First-principles data

Q: What does r²SCAN give for MnMo3Co4 in I4/mmm, tetragonal (remark: doubtful)?
A: The total magnetic moment per atom is 0.14 μ_B/atom.

Task: estimate the r²SCAN result for chalcopyrite ZnGeP2 in I-42d (+1.12% shear strain between [100] and [001]) (remark: without LO-TO splitting).
Answer: ω_max(Γ) 394 cm^-1
Experimentally, unstrained ZnGeP2 (I-42d) has a highest zone-centre phonon of 399 cm⁻¹ (optical phonon spectroscopy).

Q: What does r²SCAN give for In2Ga2BN5 in I-4m2, tetragonal (remark: without LO-TO splitting)?
A: The ω_max(Γ) is 875 cm^-1.

Q: What does rev-vdW-DF2 give for MnTe in F-43m?
A: The total magnetic moment per atom is 2.44 μ_B/atom.

Q: What does DD-r2SCANH give for Rb2CuAgZn2Se4 in C2/m (-2.4% uniaxial strain along [100])?
A: The calculated smallest direct gap is 3.417 eV.

Task: estimate the PET-OMAD-S (machine-learned potential) result for Ag4Zn2Si2Se3S5 in P1 (+3% uniaxial strain along [100]).
Answer: atomic volume 21.6 Å^3/atom

Q: What does PET-MAD-S 1.6 (machine-learned potential) give for anatase TiO2 in I41/amd (+1.5% uniaxial strain along [110])?
A: The E_strained − E_unstrained is 1.293 meV/atom and the σ (uniaxial, tension positive) is 2.433 GPa.

Q: What does LDA give for Cd2HgS3 in P3m1, trigonal?
A: The atomic volume is 24.1 Å^3/atom.

Task: estimate the SevenNet-l3i5+D3(BJ) (machine-learned potential) result for Zn3Se2Te in Imm2, orthorhombic.
Answer: minimum optical phonon frequency ω_min at the Γ point (imaginary modes negative) 48.63 cm^-1

Task: estimate the GAM result for 2H-AgAlO2 ((11-20) plane strained biaxially by +1.5%, remaining dimensions unchanged) (remark: without LO-TO splitting).
Answer: ω_max(Γ) 707 cm^-1
In experiments on unstrained AgAlO2 (3-layer polytype, R-3m), the highest zone-centre phonon is 711 cm⁻¹ (powder, Raman).

Q: What does GGA-PBEsol give for RbNaZnO2 in C2/m, monoclinic?
A: The calculated band-gap energy is 1.54 eV.

Task: estimate the GGA-PBEsol result for BeMg2Zn2Te5 in R3m, rhombohedral (+2.4% [1-100] uniaxial strain).
Answer: E_strained − E_unstrained 2.674 meV/atom and σ (uniaxial, tension positive) 1.248 GPa

Q: What does r2SCAN+rVV10 give for Sn3WS2Se3 in P3m1, trigonal (remark: without LO-TO splitting)?
A: The ω_max(Γ) is 364 cm^-1.

Q: What does r²SCAN give for Ta2BeCo3 in R-3m, rhombohedral (constrained to the Ta2BeNb3 lattice)?
A: The average nearest-neighbor distance ⟨dNN⟩ is 2.755 Å and the average distance from the Co site to its 6 nearest neighbors is 2.615 Å.

Q: What does MS-B86bl give for RuCuIn in P4/nmm, tetragonal?
A: The atomic volume is 15.1 Å^3/atom.

Q: What does mBEEF give for MgLa2HfO6 in R3, rhombohedral?
A: The direction-averaged hole mass mh (harmonic mean) is 1.196 m_e.